Crystal	Space group	Case	Functional	Volume [Å³/atom]	measured
CoNi3Si8	No. 12	+1% uniaxial strain along [010]	PBEsol	13	-
rocksalt NaBr	-	-2.4% biaxial strain in the (001) plane	LAK	25	unstrained NaBr (Fm-3m): volume 26.65 Å³/atom (305 K, diffraction)
α-Ta5Si3	No. 140	-0.5% biaxial strain in the (001) plane	SevenNet-l3i5 (machine-learned potential)	16	unstrained Ta5Si3 (I4/mcm): volume 15.76 Å³/atom (diffraction)
cubic perovskite YAlO3	-	-	r2SCAN	10	YAlO3 (P63/mmc): volume 12.34 Å³/atom (diffraction)
Ge3Si	No. 160	-1.5% biaxial strain in the (0001) plane	LDA	21	-
NaTlSb2Se4	No. 12	+2% uniaxial strain along [001]	PBE	29	-
diamond cubic Si	Fd-3m	-	PBEsol	20	volume 20.02 Å³/atom (298 K, diffraction)
SiGe5P8	No. 6	-	MACE-MPA-0 (machine-learned potential)	23	-
RhCo4Ni	No. 156	+0.75% uniaxial strain along [1-100]	PBEsol	11	-
VNb2CN2	P-6m2	-	MACE-MPA-0 (machine-learned potential)	10	-
cubic perovskite PbMoO3	No. 221	at 4 GPa	PBEsol	12	-
Sc3BN4	No. 36	-	r2SCAN	11	-
Mo3Cr3Si2	No. 155	-1.5% uniaxial strain along [0001]	CHGNet 0.3.0 (machine-learned potential)	13	-
GeSi7	No. 38	at 1.5 GPa	PET-OMAD-S (machine-learned potential)	20	-
SrRu2As2	No. 139	-	PET-OMat-S (machine-learned potential)	20	-
Ti5Se4	I4/m	-	PET-MAD-S 1.6 (machine-learned potential)	18	-